DFT results

1. gamma-GaSe (#160), uniaxial ε_[11-20] = +1.6%, ε_⊥ = 0: PBE0 computed E_g 2.33 eV [lab value: unstrained GaSe (R3m): band gap = 2.1 eV (Photoluminescence)]
2. Hf3TeSe5 (#157): rVV10 compression modulus 33 GPa
3. Y2Sc3In2N7 (R3m): r2SCAN orientationally averaged effective hole mass (harmonic average) 0.466 mₑ
4. CaMg3Sc2Ag6 (#107): PET-OMAD-S (machine-learned potential) volume per atom 19.4 A^3/atom
5. Na2HgSe2 (I4/mmm), +1.6% biaxial strain in the (001) plane: r2SCAN volume per atom 30.3 A^3/atom
6. BaPbSO6 (#149): HSE06 lowest Γ-point phonon frequency excluding acoustic modes (imaginary reported as negative) 87.28 cm-1
7. K2CaSnS4 (#10): r2SCAN+D3(BJ)-ATM CBM effective mass 0.28 mₑ
8. ordered Mg0.5Zn0.5Se (#115): QSGW computed E_g (direct) 3.753 eV
9. TiRu3RhAl3 (#38): MACE-MPA-0 (machine-learned potential) lowest Γ-point phonon frequency excluding acoustic modes (imaginary reported as negative) 145.9 cm-1
10. KTe (Pbam), -1.6% biaxial strain in the (001) plane: r2SCAN strain energy per atom 2.024 meV per atom, mean in-plane stress σ_∥ (positive = tensile) -0.576 GPa
11. CdPdAu6 (#139): PET-OMat-S (machine-learned potential) (remark: without LO-TO splitting) top zone-centre optical mode 146 cm-1
12. MgCdTe2 (R3m): DD-r2SCANH computed E_g 2.55 eV
13. Ta4Cr3 (#139): HSE06 computed E_g 0.00 eV
14. LiTl4F5 (#87): SevenNet-0+D3(BJ) (machine-learned potential) elastic modulus C44 11.22 GPa, Poisson's ratio from the Hill-averaged bulk and shear moduli 0.299, polycrystalline longitudinal sound velocity 1.938 km/s, S-wave velocity of the polycrystalline material 1.037 km/s, elastic Debye temperature θ_D 131.2 K
15. Sr2PtO4 (#65): r2SCAN volume per atom 16.9 A^3/atom
16. Mo5Ru3 (#123): MACE-MPA-0 (machine-learned potential) lowest Γ-point phonon frequency excluding acoustic modes (imaginary reported as negative) 22.97 cm-1
17. BeCdGe2As4 (#82), uniaxially strained by +1% along [001]: PBEsol lowest Γ-point phonon frequency excluding acoustic modes (imaginary reported as negative) 63.97 cm-1
18. NiPt2B3 (#12): PET-OMat-S (machine-learned potential) ΔE_f -0.14 eV/atom
19. RhAl5 (#189): r2SCAN volume per atom 14.9 A^3/atom
20. SrAl2S4 (#97): EV93 orientationally averaged effective hole mass (harmonic average) 1.568 mₑ
21. NaAlTe2 (#166): MACE-MPA-0 (machine-learned potential) lowest Γ-point phonon frequency excluding acoustic modes (imaginary reported as negative) 69.26 cm-1
22. Nb5Pd (Cmmm): TM volume per atom 17.2 A^3/atom
23. K2AcLuSe4 (#10): PBEsol (remark: without LO-TO splitting) top zone-centre optical mode 162 cm-1
24. InSnI2Br (Cm): B1WC computed E_g (direct) 2.049 eV